| Compound | Symmetry | Case | Method | Calculated band gap [eV] | observed |
|---|---|---|---|---|---|
| t-barium tetrafluorostannate | - | atomically thin sheet, 2 monolayers | hybrid DFT (HSE06) | 4.38 | - |
| SnSO4 | Pnma | sheet, 2 layers | HSE06@PBE | 5.03 | - |
| tricobalt tetraselenide | C2/m | (001) facet, 10.6-Å-thick slab | DFT (LDA) | 0.00 | - |
| wurtzite CdTe | P63mc | (10-10) surface, 4.0 Å film | DFT-PBEsol | 1.75 | CdTe (P63mc): band gap = 1.47 eV (film, UV-Vis absorption) |
| silica | - | thin (110)-oriented layer, with a thickness of about 12 Å | PBE+D3(BJ) | 3.73 | - |
| ZrTiO4 | I-4m2 | (100) surface, 5.8 Å film | LDA+U | 2.79 | bulk ZrTiO4 (alloy, Pbcn): band gap = 3.65 eV (diffuse reflectance at room temperature) |
| Cs2O | R-3m | (11-20) surface, 10.7 Å film | HSE06@PBE | 1.82 | Cs2O (R-3m): band gap = 2.0 eV (n-type) |
| zinc blende ZnSe | - | (110) facet, 12.2-Å-thick slab | DFT (r2SCAN) | 2.14 | bulk ZnSe (F-43m): band gap = 2.58 eV (298 K, direct) |